Calculated properties

trigonal Mg2V4CN [No. 164] was studied in DFT-HSE06, where its computed band gap equals 0.0 eV.
Within vdW-DF3-opt1, tetragonal BaPdRhGe2 [No. 119] is found to have a density of states within about 0.2 eV of the Fermi level of 0.668 states/eV per atom.
hexagonal ScHfN [No. 187] was studied in PET-OMat-S (machine-learned potential), where its bulk modulus equals 126 GPa.
Within BLYP, tetragonal NaAgZnSnS4 [No. 82] is found to have a formation energy of -0.6 eV per atom.
rhombohedral ZrInSeS [No. 160] was studied in optB88-vdW (remark: doubtful: it includes the strain energy of another functional's geometry), where its formation energy equals -1.2 eV per atom.
Within DFT-r2SCAN, trigonal SnGe [No. 156] is found to have a lattice constant a of 4.337 Å, a lattice constant c of 10.70 Å, a density of 5.467 g/cm³ and a mean distance to the nearest neighbour of 2.633 Å.
Cs2Rb2HFBr2 [P2/m] was studied in DFT-r2SCAN, where its formation energy equals -1.8 eV per atom.
When unstrained La2O3 (P-3m1) is measured, the highest zone-centre phonon is 408 cm⁻¹ (single crystal, Raman spectroscopy). hexagonal La2O3 [P-3m1] (-1.5% uniaxial strain along [11-20]) was studied in DFT-PBEsol (remark: without LO-TO splitting), where its highest zone-center phonon equals 439 cm⁻¹.
Within r²SCAN+rVV10, Mg6TiO8 [Fm-3m] is found to have a formation energy of -3.1 eV per atom.
Within Stillinger-Weber (force field), Cd4Hg3S6Se [R3m] (remark: without LO-TO splitting) is found to have a highest zone-center phonon of 376 cm⁻¹.
trigonal La3As2P [No. 164] was studied in HSEsol, where its density of states within about 0.2 eV of the Fermi level equals 0.037 states/eV per atom, its shear modulus (Hill average) equals 48.46 GPa, its Young's modulus (Hill average) equals 120.0 GPa, its elastic constant C11 equals 137.5 GPa, its elastic constant C12 equals 39.11 GPa and its elastic constant C13 equals 52.66 GPa.
Experiment gives ZrS2 (1T trigonal (phase I), P-3m1) a highest zone-centre phonon of 332.7 cm⁻¹ (powder, Raman scattering). Within rVV10, rhombohedral zirconium disulphide (ZrS2) [No. 166] (remark: without LO-TO splitting) is found to have a highest zone-center phonon of 311 cm⁻¹.
cubic ZrIrCoAl [No. 216] (+1.2% (001) biaxial strain) was studied in DFT-PBEsol, where its magnetic moment equals 0.2 μB per atom.
Within DFT-r2SCAN, rhombohedral KClF6 [No. 148] is found to have a volume of 14 Å³ per atom.
orthorhombic La3P2S [No. 71] was studied in MACE-MPA-0 (machine-learned potential) (remark: without LO-TO splitting), where its highest zone-center phonon equals 246 cm⁻¹.
trigonal Cd3Zn5S5Se3 [No. 156] was studied in DFT-PBEsol (remark: without LO-TO splitting), where its highest zone-center phonon equals 332 cm⁻¹.